[r2SCAN+rVV10] Hg₂₄Zn₇TcSe₃₂ (space group I-42m, #121): E_f = -0.33 eV/atom
[the study of doping limits (r2SCAN, against HSE06's band edges)] Cu2ZnSiTe2S2 (space group C2): n-type doping limit below the CBM = 1.12 eV, p-type dopability limit above the valence band edge = 0.11 eV
[HSEsol] K₈Ag₈Bi₇AlCl₄₀ (space group P-1, #2): calculated band gap E_g = 3.64 eV
[HSE06] CdSbO3 (space group R3): calculated E_g^dir = 3.07 eV
[r2SCAN+rVV10] Rb₂In₇Bi (space group P4mm, #99): E_f = -0.24 eV/atom
[B3LYP] sulvanite-type Cu₃NbS₄ (space group P-43m, #215): volume = 22.9 Å³/atom; vs lab value: volume 20.80 Å³/atom (294 K, diffraction)
[r2SCAN+rVV10] Ge₂Te₃ (space group R-3m, #166), (01-18) face: surface formation energy = 0.33 J m-2
[r²SCAN] ZnMoN₂ (space group P6₃mc, #186), (10-12) face: surface formation energy = 2.20 J m-2
[r²SCAN] Sc₃TeS (space group P2₁/m, #11): K_0 = 79 GPa
[r2SCAN+rVV10] Ta₃Te₄S₂ (space group C2/m, #12): calculated band gap E_g = 0.00 eV
[r²SCAN] TaNb₂Au (space group Ama2, #40) (remark: the magnetic order is undecided): maximum magnetic moment on an individual atom = 0.15 Bohr magnetons, net magnetization = 0.10 T, abs((N_↑ − N_↓)/(N_↑ + N_↓)) at E_F = 11 %, FM stabilisation energy against the most favourable competing order = 1 meV per magnetic atom
[the study of doping limits (r2SCAN+rVV10, against HSE06's band edges)] NaSr2AlP3 (space group C2/m): n-type doping limit below the CBM = 0.194 eV